- K2Pd(CN)4 (I41/amd, No. 141): PBE0 calculated E_g 6.55 eV
- TlBiS2 (Fd-3m, No. 227): r²SCAN+rVV10 calculated E_g 0.26 eV; vs measured: TlBiS2 (R-3m): band gap 0.4 eV
- Pb5Bi2O4F8 (P-1): r²SCAN+rVV10 calculated E_g 2.91 eV
- Zr2Ni2GaSb (P-4m2): HSE06 calculated E_g 0.13 eV
- AgBr (P-3m1, No. 164): HSE06 with spin-orbit coupling calculated E_g 2.29 eV; vs measured: AgBr (NaCl structure, Fm-3m): band gap 2.6 eV (298 K)
- alpha-ZrNI: DD-r²SCANH with spin-orbit coupling calculated E_g 2.53 eV
- Bi2CdPdO6 (R3, No. 146): HSE06 calculated E_g 1.69 eV
- MgSbSe2I (C2/m, No. 12): HSE06 calculated E_g 1.97 eV
- CaYAlO4 (I4mm, No. 107): r²SCAN calculated E_g 4.08 eV
- double perovskite Cs2NaScCl6 (Fm-3m, No. 225): HSE06+D3 calculated E_g 5.59 eV
- TcF7 (Aea2): HSE06 calculated E_g 3.30 eV
- KSm2CuSe4 (Cmcm, No. 63): HSE06 (remark: 4f levels left out) calculated E_g 1.62 eV
- Cs3Tl4Ca2Cl11 (Imm2, No. 44): r²SCAN calculated E_g 3.41 eV
- Cu2O (Pn-3m): HSE06 calculated E_g 2.03 eV; vs measured: band gap 2.1 eV (cuprite)
- tetragonal AgI (P4/nmm, No. 129): G0W0 with spin-orbit coupling calculated E_g 2.52 eV; vs measured: AgI (phase not stated): band gap 2.7 eV (298 K)
- BaSr3Cu8O16 (Pmmm, No. 47): r²SCAN calculated E_g 0.82 eV
- RbPt2Se3 (R-3m, No. 166): GW (G0W0@r²SCAN) calculated E_g 1.75 eV
- Li4CuCl5 (Cmmm, No. 65): DD-r²SCANH with spin-orbit coupling calculated E_g 4.68 eV
- TlI-type SnS: HSE06 calculated E_g 0.50 eV; vs measured: SnS (orthorhombic distorted rocksalt): band gap 1.1 eV
- Tl2Sb2TeSe3 (R3m, No. 160): HSE06 calculated E_g 0.44 eV
- RbSm2CuS4 (Cmcm, No. 63): HSE06 (remark: 4f levels left out) calculated E_g 1.85 eV
- GaSi2As (R3m): HSE06 calculated E_g 1.31 eV
- Ta2NbAlB8 (P6/mmm, No. 191): r²SCAN calculated E_g 0.00 eV
- AcBr2F (P63/mmc): DD-r²SCANH with spin-orbit coupling calculated E_g 6.60 eV
- CaNH (P4/nmm, No. 129): HSE06 calculated E_g 3.23 eV
- SbSeI (Pnma, No. 62): evGW0 calculated E_g 2.27 eV; vs measured: band gap 1.61 eV (SbSI type)
- Na2TiSi2O7·2H2O (C2, No. 5): HSE06 calculated E_g 5.52 eV
- TaSi2 (I4/mmm, No. 139): PBE calculated E_g 0.00 eV; vs measured: TaSi2 (P6422): band gap 0 eV (a metal, no gap)
- KClF2 (P4/mmm): HSE06 calculated E_g 4.44 eV
- Cs2PbS3 (Cmcm, No. 63): r²SCAN+rVV10 calculated E_g 0.78 eV
- Cs2O2 (Immm, No. 71): G0W0 with spin-orbit coupling calculated E_g 3.95 eV
- PtS2 (Pnnm, No. 58): HSE06 calculated E_g 0.00 eV; vs measured: PtS2 (P-3m1): band gap 0.95 eV (layer-type structure)